cubic SrF₂, relaxed from Pnma | PET-OMat-S (machine-learned potential) (remark: doubtful: a label or description may not fit the structure that was computed) | volume 16.8 Å³/atom [experimental value: volume = 15.54 Å³/atom (diffraction)]
L12 TiPd3 (Pm-3m), +1.5% uniaxial strain along [111] | CHGNet 0.3.0 (machine-learned potential) | volume 15.3 Å³/atom [experimental value: unstrained TiPd3 (Pm-3m): volume = 13.94 Å³/atom (diffraction)]
orthorhombic Al1 Ga1 S2 Sr1 Te2 (Pnc2) | PET-MAD-S 1.6 (machine-learned potential) | volume 28.9 Å³/atom
tetragonal Al2 Rh1 Ru3 Ti2 (P4/mmm) | DFT-r2SCAN | volume 13.8 Å³/atom
tetragonal La3 Sb4 Sc4 Y1 (I4mm) | DFT-PBEsol | volume 26.9 Å³/atom
rhombohedral ordered Cd₀.₂Hg₀.₄Zn₀.₄Te (R3m) | PET-OMAD-S (machine-learned potential) | volume 31.9 Å³/atom
Sr3FeO (Pm-3m) | N12 | volume 26.1 Å³/atom
tetragonal Al1 Au1 Te2 (I4̄2d) | PBEsol+SOC | volume 29.4 Å³/atom
trigonal Cd1 Cl6 Cs1 Tl1 (P312), biaxial ε∥ = +1.5%, (0001) plane | rev-vdW-DF2 | volume 34.7 Å³/atom
LiBiTi2O6 (P4mm) | r2SCAN+D3(BJ)-ATM | volume 12.5 Å³/atom
orthorhombic Mo1 Pt2 (Immm), biaxial ε∥ = -1.6%, (100) plane | r2SCAN+SOC | volume 14.8 Å³/atom [experimental value: unstrained Mo1 Pt2 (Immm): volume = 15.06 Å³/atom (diffraction)]
rhombohedral C (R3̄m), +3.6% uniaxial strain parallel to [0001] | GFN1-xTB (tight binding) | volume 8.9 Å³/atom [experimental value: unstrained C (Fd-3m): volume = 5.67 Å³/atom (303 K, diffraction)]
Ca4H5F3 (P-43m) | DFT-PBEsol | volume 13.1 Å³/atom
tetragonal Ag1 Ga1 Ti1 (P4/nmm) | DFT-r2SCAN | volume 16.4 Å³/atom
trigonal Al2 In1 N3 (P3m1), +2% uniaxial strain parallel to [0001] | DFT-PBEsol | volume 12.2 Å³/atom
rhombohedral Cl6 Cs2 In1 K1 (R3̄) | DFT-HSE06 | volume 33.8 Å³/atom